Task: estimate the SevenNet-l3i5 (machine-learned potential) result for Ta$_{8}$Nb$_{3}$ (C2/m) (-1% biaxial strain in the (001) plane).
Answer: V/N 18 Å³/atom

Q: What does r2SCAN+D3(BJ) give for Hf$_{2}$ZrO (Cc) (-0.5% biaxial strain in the (001) plane)?
A: The V/N is 17 Å³/atom.

Q: What does PET-OMat-S (machine-learned potential) give for AgCuHgGeS$_{4}$ (Ama2)?
A: The V/N is 22 Å³/atom.

Task: estimate the PBEsol result for MoRu$_{6}$Co (Cmm2) (-0.8% uniaxial strain along [010]).
Answer: V/N 13 Å³/atom

Task: estimate the SCAN result for YB (Cmcm).
Answer: V/N 18 Å³/atom

Task: estimate the PET-OMat-S (machine-learned potential) result for AgSb$_{2}$PSe$_{2}$ (I$\bar{4}$m2) (remark: doubtful: it relaxed to a cell whose proportions differ from the given one's by over 8%).
Answer: V/N 29 Å³/atom

Q: What does PET-OMat-S (machine-learned potential) give for MnFe$_{3}$PtNi$_{3}$ (Imm2)?
A: The V/N is 12 Å³/atom.

Task: estimate the r²SCAN result for PoSe3 (Im-3m) (+2.25% biaxial strain in the (001) plane).
Answer: V/N 27 Å³/atom

Q: What does PET-OMat-S (machine-learned potential) give for MnFe$_{2}$SiGe (Pmm2)?
A: The V/N is 13 Å³/atom.

Q: What does SevenNet-l3i5 (machine-learned potential) give for ReCo$_{2}$Ge (Fm$\bar{3}$m)?
A: The V/N is 13 Å³/atom.

Q: What does PBEsol give for WAlO$_{4}$ (Cmmm) (+1.5% uniaxial strain along [010])?
A: The V/N is 10 Å³/atom.
In the lab, unstrained WAlO4 (C2/m) shows a volume of 9.78 Å³/atom (diffraction).

Q: What does r²SCAN give for OsIn2 (Fddd)?
A: The V/N is 18 Å³/atom.

Task: estimate the PET-OMat-S (machine-learned potential) result for TiPt$_{7}$ (Fm$\bar{3}$m).
Answer: V/N 16 Å³/atom

Task: estimate the PBEsol result for MgNi2Te3 (P6322) (+1.6% biaxial strain in the (0001) plane).
Answer: V/N 20 Å³/atom

Task: estimate the HSE06+D3 result for C$_{5}$H$_{4}$N$_{2}$O$_{2}$ (P2$_{1}$/m) (-2% uniaxial strain along [010]).
Answer: V/N 10 Å³/atom
Measurements on unstrained C5H4N2O2 (P21/m) find a volume of 10.17 Å³/atom (293 K, diffraction).

Q: What does PET-MAD-S 1.6 (machine-learned potential) give for BaPb$_{4}$S$_{5}$ (Immm)?
A: The V/N is 28 Å³/atom.